DFT results

Cr<sub>23</sub>C<sub>6</sub> (space group No. 225), Li at the Cr position (12-fold site), 1 in 23 / r²SCAN / lattice constant a: 10.48 angstrom / average of the 12 shortest interatomic distances from the doping site: 2.563 angstrom / ΔV<sub>atom</sub>/V<sub>atom</sub>: -0.159 %
Sr<sub>3</sub>TaGa<sub>2</sub>O<sub>9</sub> (space group No. 164) / r²SCAN / lattice constant a: 5.550 angstrom / cell length c: 6.855 angstrom
enargite-type Cu<sub>3</sub>PSe<sub>4</sub>, Pb at the Cu position (site 1 of 2), 1 in 12 / r²SCAN / lattice constant a: 8.064 angstrom / unit-cell parameter b: 6.621 angstrom / cell length c: 6.387 angstrom / average of the 4 shortest interatomic distances from the doping site: 2.925 angstrom / ΔV<sub>atom</sub>/V<sub>atom</sub>: 4.502 %
Sn<sub>6</sub>S<sub>5</sub> (space group No. 12) / r²SCAN / lattice constant a: 7.062 angstrom / unit-cell parameter b: 12.85 angstrom / cell length c: 6.587 angstrom / mass density: 5.243 g cm⁻³ / average nearest-neighbor distance ⟨d<sub>NN</sub>⟩: 2.663 angstrom / angle β between the conventional lattice vectors a and c: 112.4 degrees
PtPd<sub>9</sub>Sn<sub>2</sub> (space group No. 123), Pb at the Sn position, 1 in 8 / r²SCAN / lattice constant a: 4.007 angstrom / cell length c: 11.75 angstrom / average of the 12 shortest interatomic distances from the doping site: 2.851 angstrom / ΔV<sub>atom</sub>/V<sub>atom</sub>: 0.441 %
RbO<sub>3</sub> (space group No. 14) / GGA-PBEsol / lattice constant a: 6.579 angstrom / unit-cell parameter b: 5.654 angstrom / cell length c: 8.866 angstrom / mass density: 3.201 g cm⁻³ / average nearest-neighbor distance ⟨d<sub>NN</sub>⟩: 1.738 angstrom / angle β between the conventional lattice vectors a and c: 122.9 degrees; vs measured: a = 6.441 Å (single crystal, 248 K, single-crystal X-ray diffraction, on the paper's own axes)
LaAlGe<sub>2</sub>, (001)-oriented film, about 7 Å thick (on the ordered crystal's own axes) / GGA-PBEsol / lattice constant a: 4.481 angstrom / unit-cell parameter b: 16.34 angstrom / average nearest-neighbor distance ⟨d<sub>NN</sub>⟩: 2.662 angstrom / vertical distance between the top and bottom atoms: 4.882 angstrom
SnGe<sub>4</sub>O<sub>9</sub> (space group No. 5) / r²SCAN / lattice constant a: 7.382 angstrom / unit-cell parameter b: 11.50 angstrom / cell length c: 4.661 angstrom
Y<sub>4</sub>Se<sub>3</sub>O<sub>2</sub> (space group No. 12), Te at the Se position (6-fold site), 1 in 9 / r²SCAN / lattice constant a: 12.79 angstrom / unit-cell parameter b: 3.882 angstrom / cell length c: 8.721 angstrom / average of the 6 shortest interatomic distances from the doping site: 2.981 angstrom / ΔV<sub>atom</sub>/V<sub>atom</sub>: 1.804 %
NbMnPd<sub>14</sub> (space group No. 123) / r²SCAN / lattice constant a: 5.551 angstrom / cell length c: 7.796 angstrom
Hf4ZrS5Se5 (space group P3m1) / r2SCAN+D3(BJ) / lattice constant a: 3.697 angstrom / cell length c: 30.21 angstrom
Al<sub>6</sub>PAs<sub>5</sub> (space group No. 115) / GGA-PBEsol / lattice constant a: 3.991 angstrom / cell length c: 16.89 angstrom
V<sub>4</sub>AuC<sub>2</sub>S (space group No. 187), Ni at the vanadium position (site 2 of 2), 1 in 16 / r²SCAN / lattice constant a: 3.039 angstrom / cell length c: 11.77 angstrom / average of the 3 shortest interatomic distances from the doping site: 1.972 angstrom / ΔV<sub>atom</sub>/V<sub>atom</sub>: -0.313 %
Ta<sub>5</sub>V<sub>2</sub>C<sub>7</sub> (space group No. 166), N at the C position (site 3 of 4), 14.3% N / r²SCAN / lattice constant a: 3.102 angstrom / cell length c: 52.89 angstrom / average of the 6 shortest interatomic distances from the doping site: 2.196 angstrom / ΔV<sub>atom</sub>/V<sub>atom</sub>: -0.391 %
BaIrNiCu (space group No. 160), Ag at the Ir position, 1 in 8 / r²SCAN / lattice constant a: 4.257 angstrom / cell length c: 16.19 angstrom / average of the 6 shortest interatomic distances from the doping site: 2.531 angstrom / ΔV<sub>atom</sub>/V<sub>atom</sub>: 0.901 %
Hg5ZnTe6 (space group Pmm2) / r²SCAN / lattice constant a: 4.586 angstrom / unit-cell parameter b: 13.80 angstrom / cell length c: 6.507 angstrom
BeCd<sub>4</sub>S<sub>5</sub> (space group No. 82) / HSE06 / lattice constant a: 8.935 angstrom / cell length c: 5.692 angstrom / mass density: 4.524 g cm⁻³ / average nearest-neighbor distance ⟨d<sub>NN</sub>⟩: 2.333 angstrom / mean bond length at the Cd site for 4-fold coordination: 2.546 angstrom
TaPd<sub>2</sub> (space group No. 139) / r²SCAN / lattice constant a: 3.355 angstrom / cell length c: 8.413 angstrom / mass density: 13.81 g cm⁻³ / average nearest-neighbor distance ⟨d<sub>NN</sub>⟩: 2.738 angstrom / separation of the closest pair of atoms: 2.737 angstrom
MgTl<sub>2</sub>CoF<sub>6</sub> (space group No. 225) / r²SCAN / lattice constant a: 8.198 angstrom
ZrNbTi<sub>6</sub>Si<sub>8</sub> (space group No. 10) / r²SCAN / lattice constant a: 7.289 angstrom / unit-cell parameter b: 4.316 angstrom / cell length c: 8.460 angstrom
In<sub>4</sub>SiS<sub>4</sub> (space group No. 9), O at the S position (site 3 of 4), 1 in 16 / GGA-PBEsol / lattice constant a: 13.61 angstrom / unit-cell parameter b: 10.90 angstrom / cell length c: 6.508 angstrom / d<sub>avg</sub> (doped site to nearest atom): 1.645 angstrom / ΔV<sub>atom</sub>/V<sub>atom</sub>: -1.415 %
CeRuAsO (space group No. 129) / GGA-PBEsol / lattice constant a: 4.056 angstrom / cell length c: 7.912 angstrom / mass density: 8.472 g cm⁻³ / average nearest-neighbor distance ⟨d<sub>NN</sub>⟩: 2.371 angstrom / separation of the closest pair of atoms: 2.338 angstrom; vs measured: a = 4.096 Å
TaMoSi (space group No. 62) / r²SCAN / lattice constant a: 6.799 angstrom / unit-cell parameter b: 3.367 angstrom / cell length c: 8.057 angstrom / mass density: 10.98 g cm⁻³ / average nearest-neighbor distance ⟨d<sub>NN</sub>⟩: 2.516 angstrom / separation of the closest pair of atoms: 2.462 angstrom
2H-CuAlO<sub>2</sub>, Zr at the Al position, 1 in 8 / r²SCAN / lattice constant a: 2.918 angstrom / cell length c: 11.35 angstrom / average of the 6 shortest interatomic distances from the doping site: 2.078 angstrom / ΔV<sub>atom</sub>/V<sub>atom</sub>: 5.733 %